Calculated properties

Ca2TiO4 [Fd-3m] / HSE / calculated lowest direct bandgap: 5.86 eV / D$_{calc}$: 3.40 g/cc / decomposition energy (negative if stable): 105 meV atom⁻¹
β-indium(II) selenide / HSE / calculated lowest direct bandgap: 1.20 eV [observed: band gap = 1.34 eV (12 K, photoluminescence)]
Al$_{19}$Ga$_{5}$Fe$_{7}$ [No. 6] / r²SCAN / calculated lowest direct bandgap: 0.61 eV
ordered Hf$_{0.25}$Zr$_{0.75}$O$_{2}$ [No. 215] / HSE / calculated lowest direct bandgap: 5.82 eV